| formula | space group | case | method | computed band gap [eV] | experiment |
|---|---|---|---|---|---|
| Ca$_2$O$_3$V | #71 | under uniaxial strain of -0.8% in the [010] direction | DFT-HSE06 | 3.56 | - |
| HfSiTi | #189 | - | DFT-HSE06 | 0.00 | - |
| MgGeO3 | P21/m | +1.2% biaxial strain in the (001) plane | HISS | 6.21 | unstrained MgGeO3 (Pbca): optical gap = 5.68 eV (polycrystal, 295 K, diffuse reflectance) |
| CaMgNi$_2$P$_2$ | #164 | - | DFT-HSE06 | 0.00 | - |
| 1T-tin(IV) selenide | #164 | under uniaxial strain of +2.25% in the [1$\bar{1}$00] direction | HSE12 | 1.41 | SnSe2 (P-3m1): band gap = 1.03 eV (n-type) |
| Cd$_5$HgS$_5$Se | #156 | - | DFT-HSE06 | 1.14 | - |
| C$_4$Nb$_2$TaV | #156 | - | DFT-HSE06 | 0.00 | - |
| H$_2$SeSr$_2$ | #139 | [110]–[001] shear strain: +6.75% | DFT-r2SCAN | 2.67 | - |
| AsCTi$_2$ | #194 | - | DFT-HSE06 | 0.00 | - |
| CrNb$_8$ | #139 | - | DFT-HSE06 | 0.00 | - |
| YAgSSe | Cmm2 | - | CAM-B3LYP | 4.59 | - |
| AuCuSi$_2$Sr | #119 | under uniaxial strain of -1.6% in the [001] direction | MS2 | 0.00 | - |
| Mg3Y2Mn | P4/mmm, tetragonal | - | PBEsol+SOC | 0.00 | - |
| F$_6$GeHTl | #1 | - | DFT-HSE06 | 6.26 | - |
| MgS$_3$SeZn$_3$ | #160 | using the CdZn$_3$S$_3$Se cell parameters | mBJ | 3.52 | - |
| Ba$_3$Mg$_4$O$_7$ | #71 | - | DFT-HSE06 | 0.00 | - |
| ordered ZnS$_{0.5}$Te$_{0.5}$ | #156 | +2.4% (11$\bar{2}$0) biaxial strain, out-of-plane dimension fixed | HISS | 1.32 | unstrained ZnS0.5Te0.5 (alloy): band gap = 2.36 eV |
| AlBGaInP$_4$ | #6 | - | DFT-HSE06 | 1.24 | - |
| Pb$_6$Se$_7$Sn | #166 | - | HISS | 0.70 | - |
| ordered Sr$_{0.8}$Ba$_{0.2}$S | #139 | - | GW (G0W0 from PBEsol) | 3.73 | - |
| BeGeK$_2$Te$_4$ | #82 | (001) biaxial strain, ε = +3% | rSCAN | 1.11 | - |
| Al3BAs4 | R3m | - | PBE0 | 1.88 | - |
| CdS$_2$Se$_2$Zn$_3$ | #156 | - | HSEsol | 2.26 | - |
| GeS$_5$Sr$_4$ | #139 | - | DD-RSH-CAM | 2.03 | - |